Calculated properties

| formula | symmetry | case | method | remark | result | lab value |
|---|---|---|---|---|---|---|
| CClN | Pmmn | at 1.5 GPa | PET-OMAD-S+D3(BJ) (machine-learned potential) | without LO-TO splitting | highest optical phonon frequency at Γ 2226 cm^-1 | CClN (Pmmn) at ambient pressure: highest zone-centre phonon = 2210 cm⁻¹ (polycrystal, 78 K, Raman) |
| Ti5VAl2C4 | P3m1 | - | r2SCAN meta-GGA | - | phonon-induced electrical resistivity parallel to the basal plane at 300 K 24.48 μΩ cm; phonon contribution to the c-axis resistivity at 300 K 105.1 μΩ cm; electron-phonon interaction constant lambda 0.234; 300 K electron mean free path 8.484 nm | - |
| Ba2ZrTiO6 | Fm-3m | - | AM05 | doubtful: it includes the strain energy of another functional's geometry | E_f -3.34 eV/atom | - |
| NaLiSeO4 | I-4 | - | DFT-LDA | doubtful: it relaxed to a cell whose proportions differ from the given one's by over 8% | m_h* (harmonic average over directions) 5.115 m0; Voigt–Reuss–Hill shear modulus 5.35 GPa; E_VRH 15.28 GPa; stiffness matrix element C11 58.93 GPa; stiffness matrix element C12 42.03 GPa | - |
| HfMoGa | I4mm | - | HSE06 hybrid DFT | - | bulk elastic modulus 163 GPa | - |
| MgGaInSe2Te2 | C2 | - | vdW-DF | - | cell volume per atom 33.5 Å³/atom | - |
| TaTiNbAu | P4mm | lattice parameters set to HfTiNbAu values | HSE06 hybrid DFT | - | calculated band gap E_g 0.00 eV | - |
| Ti2NiSi | P4/mmm | - | r2SCAN meta-GGA | - | calculated band gap E_g 0.00 eV | - |